Simulation summary

We ran PBE on VCrB (Cmcm) and found that its volume is 10.0 Å³/atom.
We ran r²SCAN on CaMoN2 (P63/mmc) and found that its volume is 11.2 Å³/atom.
We ran r2SCAN+rVV10 on CsTlCl2 (Fm-3m) and found that its volume is 30.7 Å³/atom.
We ran r2SCAN+U on chromous oxide (CrO) (P42/mmc) and found that its volume is 11.8 Å³/atom.
We ran r²SCAN on bixbyite-type divanadium trioxide and found that its volume is 10.2 Å³/atom. In the lab, V2O3 (R-3c) shows a volume of 9.86 Å³/atom (diffraction).
We ran PBE on silver vanadium trioxide (AgVO3) (C2/m) (non-spin-polarized) and found that its volume is 59.2 Å³/atom. In experiments on AgVO3 (C2/c), the volume is 14.08 Å³/atom (diffraction).
When NH5P2 (C2/c) is calculated with r2SCAN+D4, the volume is 11.8 Å³/atom.
We ran r2SCAN+U+rVV10 on FeOCl (Pmmn) and found that its volume is 16.4 Å³/atom. Measurements on it find a volume of 16.47 Å³/atom (diffraction).
We ran PBE on YPt2Al2 (P4/nmm) and found that its volume is 18.5 Å³/atom.
We ran r2SCAN+rVV10 on CsNaSnSeS (Pnma) and found that its volume is 32.5 Å³/atom.
When Li2Mn3V2F12 (P312) is calculated with PBE, the volume is 12.3 Å³/atom.
When Na2MnAsCl (P4/nmm) is calculated with PBE, the volume is 21.7 Å³/atom.